We ran PBE+D3(BJ) on an isolated sheet of Nb1 S1 Se1 in R3m, No. 160 (2 layers) (remark: doubtful) and found that its WF is 5.64 eV.
When Hf substituting for Sb (site 1 of 2) in a sheet of Bi2Sb2S3Te3 (1 in 4) is calculated with GGA-PBE (remark: doubtful), the WF is 4.49 eV.
We ran GGA-PBE on the point defect Sb$_{Te}$ (site 2 of 2) in a sheet of ordered GeTe$_{0.75}$Se$_{0.25}$ (8.33% Sb) and found that its WF is 4.31 eV.
We ran GGA-PBEsol on the (0 0 1) surface of MnP-type PdSn (12.6 Å film) and found that its WF is 4.24 eV.
We ran GGA-PBEsol on the (010) surface of MgCd3O4 in Amm2 (4.3 Å film) and found that its WF is 5.37 eV.
We ran GGA-PBE on the (1 1 0) surface of titanium monosilicide in Fm$\bar{3}$m, No. 225 (9.0 Å film) and found that its WF is 4.48 eV.
When the (11$\bar{2}$0) surface of Ag3 In1 in P$\bar{6}$m2, No. 187 (9.2 Å film) is calculated with revPBE, the WF is 3.65 eV.
We ran r2SCAN meta-GGA on the (1 0 0) surface of Au1 Li2 Ni1 O4 in I$\bar{4}$m2, No. 119 (6.5 Å film) and found that its WF is 4.92 eV.
When a sheet of 2H-TaS2 in P63/mmc (1 layer) is calculated with DFT-LDA, the WF is 6.15 eV. When TaS2 (P63/mmc) is measured, the work function is 5.6 eV.
We ran GGA-PBE on the (1 1 0) surface of Ga1 Li2 Rh1 in F$\bar{4}$3m, No. 216 (4.2 Å film) and found that its WF is 3.39 eV.
When the (110) surface of rock-salt InN in Fm-3m (9.9 Å film) is calculated with GGA-PBEsol, the WF is 4.42 eV.
We ran r2SCAN meta-GGA on the (0 0 1) surface of Au2 Mn1 in I4/mmm, No. 139 (8.7 Å film) and found that its WF is 4.71 eV.